DFT results

compound  symmetry  system  experiment  method  remark  result
Se4 Sn3 Te2  P-3m1  -  -  rev-vdW-DF2  -  density 6.125 g/cm³; mean nearest-neighbour distance 2.814 Å; a 3.936 Å; c-axis length 18.74 Å; mean distance between the tin site and the 6 closest atoms 2.836 Å
Ga4 Se3 Te1  P3m1  -1.5% uniaxial strain along [1-100]  -  PET-OMAD-S+D3(BJ) (machine-learned potential)  -  total energy per atom referenced to zero strain 1.342 meV per atom; uniaxial stress (+ tensile, − compressive) -1.192 GPa
Al2 As4 In1 Lu1  P4/mmm  on the lattice of ScInAl2As4  -  LAK  -  near-Fermi-level density of states (DOS, window half-width ≈ 0.2 eV) 0.264 states/eV per atom
Sb3 Sc1 Se2 Te4  Pm  -  -  DFT (PBE)  -  theoretical min. direct gap 0.632 eV
GeO  Cmc21  -  -  rev-vdW-DF2  -  m$_{e}$* 0.39 m₀
Hf2 Li6 O7  C2/c  +1.5% biaxial strain in the (001) plane  -  DFT (PBE)  -  theoretical electronic band gap 4.41 eV
SnGe3  P-3m1  +3% biaxial strain in the (0001) plane  -  DFT (PBEsol)  -  a 4.288 Å; c-axis length 13.54 Å; density 5.183 g/cm³; mean nearest-neighbour distance 2.521 Å; shortest center-to-vertex distance in the Ge coordination polyhedron 2.464 Å; largest Ge–ligand distance in the first coordination shell 2.637 Å
Al1 C1 Cr1 Ti1  P3m1  -  -  DFT (LDA)  -  near-Fermi-level density of states (DOS, window half-width ≈ 0.4 eV) 0.615 states/eV per atom
Al1 In2 P1 Sb2  C2/m  at 6 GPa  -  DFT (PBE)  -  largest In–ligand distance in the first coordination shell 3.070 Å; volume change -12.86 %
Cl1 P1 Zr1  P3m1  -1.2% biaxial strain in the (0001) plane  -  PET-OMAD-S+D3(BJ) (machine-learned potential)  -  lowest optical-branch frequency at the BZ center (negative for an imaginary mode) 147.5 1/cm
TiO2  Fm-3m  on the lattice of ZrO2  unstrained TiO2 (anatase, I41/amd): hole mass 0.8 m_e  DFT (PBEsol)  -  directional harmonic mean hole mass ⟨1/m$_{h}$*⟩⁻¹ 0.568 m₀
Hf4 S2 Se8 Zr1  P-3m1  at 4.5 GPa  -  PBE+D3(BJ)  -  volume change -9.038 %
ST12 carbon  -  -  C (diamond, Fd-3m): bulk modulus 442 GPa (ultrasonic measurement)  DFT (PBEsol)  -  bulk modulus B$_{0}$ 418 GPa
HfW4C5  P-6m2  -  -  MACE-MPA-0 (machine-learned potential)  -  volume per atom 10.7 Å3/atom
SnGe2SiO8  Imm2  -  -  HSE06@PBE  -  theoretical electronic band gap 3.66 eV
Ru3Ir2Co  P-3m1  +1.5% uniaxial strain along [0001], other dimensions held  -  PET-OMat-S (machine-learned potential)  -  total energy per atom referenced to zero strain 5.166 meV per atom; uniaxial stress (+ tensile, − compressive) 7.898 GPa
Al1 Cu1 O6 Sn2  Pmm2  -  -  MACE-MPA-0 (machine-learned potential)  -  volume per atom 12.0 Å3/atom
Pb2TiSnO6  Pmm2  -  -  optB88-vdW  -  m$_{e}$* 0.63 m₀
Ge3 Ta5  I4/mcm  -  -  DFT (PBEsol)  -  near-Fermi-level density of states (DOS, window half-width ≈ 0.4 eV) 0.391 states/eV per atom
CdGaAlSe4  I-4  on the lattice of ZnGaAlSe4  -  DFT (PBEsol)  -  theoretical electronic band gap 1.75 eV
titanium disulphide (TiS$_{2}$)  P-3m1  +2.4% biaxial strain in the (0001) plane  -  GFN1-xTB (tight binding)  doubtful: it relaxed to a cell whose proportions differ from the given one's by over 8%; without LO-TO splitting  highest phonon wavenumber at q = 0 (without LO–TO splitting) 303 1/cm
As1 O5 W1  Pnma  -  -  DFT (PBE)  doubtful: it includes the strain energy of another functional's geometry  formation energy -1.60 eV/atom
Al4P3As  R3m  -3% uniaxial strain along [1-100], other dimensions held  -  SevenNet-l3i5 (machine-learned potential)  -  total energy per atom referenced to zero strain 9.035 meV per atom; uniaxial stress (+ tensile, − compressive) -4.605 GPa
Ba2 Li1 Na1 Sb2  P-62m  -  -  DFT (r2SCAN)  -  theoretical min. direct gap 1.081 eV